Simulation summary

Crystal & Space group & System & Method & Remark & Top optical phonon [cm-1] & measured \\
\hline
In4Ga2P3Sb3 & Cm & - & MACE-MPA-0+D3(BJ) (machine-learned potential) & without LO-TO splitting & 331 & - \\
tungsten sulfoselenide (WSeS) & P-6m2 & - & GFN1-xTB (tight binding) & without LO-TO splitting & 444 & WSeS (Janus 2H-type monolayer, P3m1): highest zone-centre phonon 423 cm⁻¹ (monolayer, 10 K, Raman) \\
Al2Se2Te & R3m & - & optB88-vdW & without LO-TO splitting & 339 & - \\
PbSnSSe & P4/mmm & - & GGA-PBE & without LO-TO splitting & 102 & - \\
Ga3As3N8 & Pm & - & PET-OMat-S (machine-learned potential) & without LO-TO splitting & 879 & - \\
CdSbGaS4 & I-4 & - & PET-OMAD-S (machine-learned potential) & without LO-TO splitting & 324 & - \\
rock-salt vanadium mononitride & - & - & GGA-PBE & without LO-TO splitting & 368 & - \\
NaAu3S2 (sodium gold sulfide) & Fd-3m & - & MACE-MPA-0 (machine-learned potential) & without LO-TO splitting & 318 & - \\
L12 Ni3Ge & Pm-3m & at 8 GPa & GGA-PBE & without LO-TO splitting & 304 & - \\
rock-salt niobium(IV) carbide & Fm-3m & - & GGA-PBEsol & without LO-TO splitting & 541 & zone-centre TO phonon 17 THz (zone-centre optical mode, TO and LO not distinguished) \\
gallium sesquisulfide (Ga2S3) & R-3c & - & GGA-PBEsol & without LO-TO splitting & 371 & Ga2S3 (Cc): highest zone-centre phonon 411 cm⁻¹ (powder, infrared spectroscopy) \\
InScO3 (indium scandium oxide) & P63/mmc & on the lattice of InGaO3 & GGA-PBEsol & without LO-TO splitting & 738 & - \\
Li7TaAs4 (lithium tantalum arsenide) & C2/c & - & PET-OMat-S+D3(BJ) (machine-learned potential) & without LO-TO splitting & 437 & - \\
EuPdPtAs2 & P4/nmm & - & SevenNet-0 (machine-learned potential) & without LO-TO splitting & 209 & - \\
zinc-blende gallium antimonide & - & on the lattice of AlSb & RPBE & without LO-TO splitting & 204 & GaSb (F-43m): highest zone-centre phonon 226 cm⁻¹ (by Raman scattering, on a bulk sample) \\
half-Heusler MgNiBi & F-43m & - & GGA-PBE & without LO-TO splitting & 215 & - \\